Calculated properties

crystal, symmetry, case, functional, remark, result, observed
Tl2CdGeTe4, "I-42m, tetragonal", +2% strain applied along the [001] axis, GGA-PBE, -, volume 34 Å³ per atom, "unstrained Tl2CdGeTe4 (I-42m): volume 31.08 Å³/atom (175 K, diffraction)"
CdInAlO4, "R3m, rhombohedral", -, GGA-PBEsol, -, elastic Debye temperature 365.4 K, -
MnFePtNi5, "Pmmm, orthorhombic", -, GGA-PBE, -, density of states within about 0.2 eV of the Fermi level 0.705 states/eV per atom; spin polarisation near the Fermi level -35.43 %; largest spin moment on one atom 3.288 μB, -
CdHgZn2S4, "P3m1, trigonal", (0001) plane strained biaxially by -1.2%, GGA-PBEsol, -, calculated band gap 0.7 eV, -
HfGeSi2O8, Immm, -, LAK, -, transverse speed of sound in a polycrystal 4.759 km/s; elastic Debye temperature 744.9 K, -
Cs2ZnSeSO6, R-3m, +1% biaxial strain in the (0001) plane, GGA-PBEsol, -, calculated band gap 3.3 eV, -
In2GaBN4, "Cm, monoclinic", -, GGA-PBE, -, volume 12 Å³ per atom, -
ZrTiO4, "Cmmm, orthorhombic", (100) plane strained biaxially by -2.4%, optB88-vdW, -, "energy relative to the unstrained cell 22.90 meV/atom; mean in-plane stress, positive in tension -13.61 GPa", -
PtPdSi, Amm2, -, LAK, -, density of states within about 0.2 eV of the Fermi level 0.199 states/eV per atom, -
NbReS4, "P-6m2, hexagonal", under 6 GPa pressure, rev-vdW-DF2, -, volume 17 Å³ per atom, -
HfZr3Se8, P-3m1, -, PBE+D3(BJ), without LO-TO splitting, top optical phonon 255 cm⁻¹, -
GaInO3, "R32, rhombohedral", -, RPBE, doubtful: it includes the strain energy of another functional's geometry, energy of formation -1.5 eV per atom, -
ZrSi2C2Sn, "Imm2, orthorhombic", -, GGA-PBEsol, -, energy of formation 0.1 eV per atom, -
PbSi3C2Ge2, "P3m1, trigonal", under 6 GPa pressure, GFN1-xTB (tight binding), -, volume 16 Å³ per atom, -
Al2NP, P3m1, +1% biaxial strain in the (11-20) plane, PET-OMAD-S (machine-learned potential), -, lowest optical phonon at the zone centre (negative if imaginary) 149.9 cm⁻¹, -
HfGe2, Cmcm, +1% biaxial strain in the (001) plane, LDA (VWN), -, calculated band gap 0.0 eV, "unstrained HfGe2 (Cmcm): band gap 0 eV (a metal, no gap)"
hexagonal diamond Si, "P63/mmc, hexagonal", -, EDIP (force field), -, shear modulus (Hill average) 64.45 GPa; Young's modulus (Hill average) 159.3 GPa; energy relative to the diamond structure 0.000 meV/atom; Poisson's ratio (Hill average) 0.236; Vickers hardness (empirical estimate) 9.732 GPa; longitudinal speed of sound in a polycrystal 8.946 km/s, "Si (Fd-3m): shear modulus 66.5 GPa, Young's modulus 179 GPa, longitudinal speed of sound 8.43 km/s (approximate); Si (cubic, Fd-3m): Knoop hardness 1150 kgf/mm², or 11.28 GPa (298 K); Si (phase not stated): Poisson's ratio 0.22 (single crystal, listed for {111} silicon)"
GeSi3O8, "P3, trigonal", (0001) plane strained biaxially by -2.4%, rigid-ion Morse (force field), -, volume 17 Å³ per atom, -
Ti4W2AlSn, "R-3m, rhombohedral", -, SevenNet-l3i5 (machine-learned potential), -, volume 17 Å³ per atom, -
Al4C2Ge, "R3m, rhombohedral", under 3 GPa pressure, PET-OMat-S (machine-learned potential), -, volume 14 Å³ per atom, -
wurtzite ZnTe, "P63mc, hexagonal", -, HSE03, -, calculated band gap 2.1 eV, "ZnTe (P63mc): band gap 2.3 eV (nanostructure, micro-photoluminescence of single nanowires at room temperature)"
TaMoSiN, R3m, at 1.5 GPa, GGA-PBE, -, density of states within about 0.2 eV of the Fermi level 0.518 states/eV per atom; mean Fermi velocity 3.802 10⁵ m/s, -
WMoN2, "Imm2, orthorhombic", -1% strain applied along the [010] axis, MACE-MPA-0 (machine-learned potential), -, volume 10 Å³ per atom, -
GaAlAs2, "C222, orthorhombic", -, HSE, -, calculated band gap 1.7 eV, -